Zr3V2N5 (space group R-3m), at a pressure of 15 GPa / GGA-PBEsol / computed Eg 0.00 eV
MnCl3 (space group R3) / r2SCAN+rVV10 / magnetization M 0.25 μB/atom
Ga2NP (space group P-6m2) / RPBE (remark: doubtful: it includes the strain energy of another functional's geometry) / enthalpy of formation 0.38 eV/atom
PF4I (space group P4/nmm) / PBE+D3(BJ) / volume per atom 20.4 Å3/atom
CuCd4As3 (space group P-6m2), at a pressure of 3 GPa / MACE-MPA-0 (machine-learned potential) / volume per atom 22.2 Å3/atom
SnGeSeTe, sheet, +1.6% uniaxial strain along a shortest lattice vector / LDA (remark: doubtful) / E_vac − E_CBM 3.59 eV
CePbGa2O6 (space group R32) / MACE-MPA-0 (machine-learned potential) / volume per atom 12.1 Å3/atom
CdZn5SeTe5 (space group P3m1), (11-20) plane strained biaxially by +0.8% / GGA-PBEsol / hole eff. mass (directional harmonic avg.) 0.230 m0 / E_strain 1.000 meV/atom / direction-averaged in-plane stress σip (positive for tension) 0.719 GPa
ZrSe2 (space group Fm-3m) / SevenNet-0 (machine-learned potential) (remark: doubtful: it includes the strain energy of another functional's geometry) / enthalpy of formation -1.18 eV/atom
Hf5O4N (space group R-3m), fixed Hf5C4N cell / r²SCAN / D(E) averaged from about 0.2 eV below to about 0.2 eV above EF 0.412 states/eV per atom
osbornite (TiN), uniaxial strain ε = -0.8% along [001] / GGA-PBE / volume per atom 9.5 Å3/atom; vs measured: unstrained TiN (Fm-3m): volume 9.49 Å³/atom (diffraction)
Tl2OsCl3Br3 (space group Fmm2), +3.6% biaxial strain in the (001) plane / GGA-PBE / D(E) averaged from about 0.2 eV below to about 0.2 eV above EF 0.507 states/eV per atom / spin polarisation in the vicinity of the Fermi level -99.37 % / largest local magnetic moment (spin contribution) 1.419 μB